DFT results

With PBEsol0, we obtain for the scandium bismuth iron oxide ScBi2FeO6 [#146] (+6.75% shear strain between [11-20] and [0001]) (remark: not the ground state) a magnetization M of 0.50 μ_B/atom.

Calculations on the Rb-Au-In compound RbAu4In6 [#187] with DFT-r2SCAN yield an E_form of -0.32 eV per atom.

As measured, GeO2 (P3221) has a volume of 13.53 Å³/atom (diffraction). With DFT-PBE, we obtain for α-quartz GeO2 [#154] a V/N of 14.2 Å³/atom.

With DFT-PBE, we obtain for rock-salt KF (at 10 GPa) a m_e* of 0.52 m_0.

Calculations on fluorite-type Al2Cu [#225] (-3% biaxial strain in the (001) plane) with EAM (force field) yield a wavenumber of the lowest-lying optical phonon at the Brillouin zone centre (negative if imaginary) of 318.4 cm⁻¹.

Calculations on the gallium aluminum nitride GaAl2N3 [#186] with DFT-PBE yield a harmonic mean of the directional hole effective masses of 0.807 m_0.

With SevenNet-0 (machine-learned potential), we obtain for the Eu-Ag-Hg compound EuAg3Hg2 [#65] (remark: without LO-TO splitting) a maximum zone-center phonon frequency (no LO-TO splitting) of 141 cm⁻¹.

With DFT-r2SCAN, we obtain for the Cu-Au-Sn compound Cu5AuSn2 [#38] a DOS near E_F (about ±0.2 eV) of 0.245 states/eV per atom.